| Formula | Symmetry | System | measured | Method | Remark | Result |
|---|---|---|---|---|---|---|
| Br5 Cs2 I1 Ti1 | I4mm, tetragonal | ε_biax = +0.5% in the (110) plane | - | PBEsol | doubtful | ε_s 9 |
| Mg1 O8 P2 Sn1 | C2/m, monoclinic | - | - | PBEsol | doubtful | harmonic average of the effective mass of holes over crystal directions 1.982 m₀ |
| C1 Pb2 Si1 Sn4 | I-4, tetragonal | - | - | SG4 | - | E_f 0.4 eV atom⁻¹ |
| Cs1 Mg1 Sb1 | P4/nmm, tetragonal | - | - | LDA | - | stiffness matrix element C13 15.33 GPa; stiffness matrix element C33 36.68 GPa; stiffness matrix element C44 8.60 GPa; VRH Poisson's ratio 0.260; polycrystalline longitudinal sound velocity 3.090 km s⁻¹; transverse acoustic velocity v_T in polycrystalline form 1.761 km s⁻¹ |
| C1 Si1 | Pnnm, orthorhombic | P = 6 GPa | - | r²SCAN | - | lowest optical-branch frequency at the BZ center (negative for an imaginary mode) 199.7 1/cm |
| zircon-type ScVO4 | - | - | - | r²SCAN | - | Hill-averaged shear modulus G_H 51.98 GPa; Young's modulus (Voigt–Reuss–Hill average) 141.1 GPa; relative energy vs. the I41/a polymorph -21.35 meV atom⁻¹; VRH Poisson's ratio 0.357; polycrystalline longitudinal sound velocity 7.895 km s⁻¹ |
| Ca1 I6 Mg1 Tl2 | Pm, monoclinic | - | - | r²SCAN+rVV10 | - | E_f -1.4 eV atom⁻¹ |
| Cr2 Zn1 | I4/mmm, tetragonal | - | - | HSE06 | not the ground state; doubtful | calculated bandgap energy 0.0 eV |
| Mo1 Nb1 Ti1 Zn1 | P4mm, tetragonal | -2% [001] uniaxial strain | - | r²SCAN | - | average DOS within approximately ±0.2 eV of the Fermi level 0.783 states/eV per atom; average Fermi velocity 2.998 10⁵ m/s; total energy per atom referenced to zero strain 3.294 meV atom⁻¹; uniaxial stress (tension positive) -3.553 GPa |
| Al4 Cu1 Rh5 | P4/mmm, tetragonal | - | - | LDA | doubtful: it includes the strain energy of another functional's geometry | E_f -0.9 eV atom⁻¹ |
| CsNa2Sb | R-3m | - | - | PBEsol | without LO-TO splitting | highest-frequency Γ mode without LO–TO splitting 177 1/cm |
| BaSrCrTaO6 | F-43m | - | - | HSE12 | not the ground state; without LO-TO splitting | highest-frequency Γ mode without LO–TO splitting 861 1/cm |
| Ag2 S2 Se1 Si1 Te1 Zn1 | Cm, monoclinic | - | - | MACE-MPA-0 (machine-learned potential) | - | transverse acoustic velocity v_T in polycrystalline form 1.723 km s⁻¹; Θ_D (elastic) 198.9 K |
| Heusler Rh2CuSn | Fm-3m | - | volume 14.51 Å³/atom (diffraction) | r²SCAN | - | volume per atom 15 Å3/atom |
| As1 Br6 Li2 Rb1 | R-3, rhombohedral | - | - | SCAN+rVV10 | doubtful | m_e* 0.95 m₀ |
| Al1 B4 Mg1 | P6/mmm, hexagonal | - | Al1 B4 Mg1 (phase not stated): band gap 0 eV (a metal, no gap) | HSE06 | - | calculated bandgap energy 0.0 eV |
| F3 Na3 O3 W1 | R3, rhombohedral | +1.2% [0001] uniaxial strain | - | r²SCAN | - | lowest optical-branch frequency at the BZ center (negative for an imaginary mode) 129.9 1/cm; direction-averaged optical dielectric constant 2.383; static refractive index n(0) averaged over directions 1.544; signed birefringence (n_ε − n_ω) -0.081 |
| Ti10CdIn | C2/m | -1% uniaxial strain along [100] | - | r²SCAN | - | average DOS within approximately ±0.4 eV of the Fermi level 1.226 states/eV per atom; total energy per atom referenced to zero strain 0.423 meV atom⁻¹; uniaxial stress (tension positive) -0.637 GPa |
| Fe1 Pb1 Ru1 Zr1 | F-43m, cubic | at the lattice parameters of ZrRuFeSn | - | PBEsol | - | average DOS within approximately ±0.2 eV of the Fermi level 0.237 states/eV per atom; average Fermi velocity 2.272 10⁵ m/s; highest spin moment of any atom 0.000 μB |
| Hg1 Pb2 S4 Sn1 | Pmm2, orthorhombic | - | - | PET-MAD-S 1.6 (machine-learned potential) | - | volume per atom 25 Å3/atom |
| Al3 Ba2 Ga1 Te8 | P-42m, tetragonal | - | - | r²SCAN | - | E_f -1.1 eV atom⁻¹ |
| Na2Li2SnO4 | C2/m | +3% uniaxial strain along [100], other dimensions held | - | PBEsol | without LO-TO splitting | highest-frequency Γ mode without LO–TO splitting 582 1/cm |
| Au6 Mg1 Pd1 | I4/mmm, tetragonal | - | - | PET-OMat-S (machine-learned potential) | - | lowest optical-branch frequency at the BZ center (negative for an imaginary mode) 49.14 1/cm |
| Mg2SiGeSe6 | R3 | - | - | BLYP | - | E_f -0.5 eV atom⁻¹ |
| Ni2 Si4 Ti1 V1 | P4/mmm, tetragonal | - | - | optB86b-vdW | - | average DOS within approximately ±0.2 eV of the Fermi level 0.619 states/eV per atom; electron spin polarization in an energy window around E_F 21.97 %; highest spin moment of any atom 0.608 μB |
| Mg1 O4 Sc2 | Fd-3m, cubic | - | - | BLYP | - | calculated E_g (direct) 3.851 eV |
| zinc-blende MgSe | F-43m | at 1 GPa | - | r²SCAN | without LO-TO splitting | highest-frequency Γ mode without LO–TO splitting 282 1/cm |
| Ca1 S1 Sc1 Se1 | R3m, rhombohedral | - | - | PET-MAD-S 1.6 (machine-learned potential) | - | volume per atom 21 Å3/atom |
| epsilon-Mn4N | - | - | volume 11.57 Å³/atom (diffraction) | HSE06 | - | volume per atom 14 Å3/atom |
| Hf3 O8 Sn1 | P-43m, cubic | - | - | HSE06 | - | volume per atom 11 Å3/atom |
| InZn | I41/amd | - | - | r²SCAN+D3(BJ)-ATM | - | average DOS within approximately ±0.2 eV of the Fermi level 0.326 states/eV per atom; average Fermi velocity 16.27 10⁵ m/s |
| Zr2SnPtSe4Te4 | Cm | - | - | BEEF-vdW | - | volume per atom 31 Å3/atom |